Calculated properties

BaCaO6Sn2 (space group #38) was studied in PBEsol, where its atomic volume equals 13.6 A^3/atom.

As2Ga5In2Sb5 (space group #8) was studied in PBEsol, where its unit-cell edge length a equals 18.73 Å, its lattice parameter b equals 4.318 Å, its lattice parameter c equals 10.57 Å, its ρ equals 5.587 g/cm³, its avg. NN distance r_NN equals 2.584 Å and its β angle of the conventional unit cell equals 111.7 degrees.

Within PBE, MnP-type PtSi is found to have a unit-cell edge length a of 5.662 Å, a lattice parameter b of 3.625 Å, a lattice parameter c of 5.997 Å, a ρ of 12.04 g/cm³, an avg. NN distance r_NN of 2.438 Å and a smallest separation between any platinum atom and another atom of 2.438 Å. Experimentally, it has a = 5.577 Å (diffraction, on the paper's own axes) and a density of 12.394 g/cm³ (MnP type, X-ray density).

Al2NbO8Ta (space group #8) (-2% biaxial strain in the (010) plane) was studied in PBE, where its CBM effective mass equals 1.40 m_e.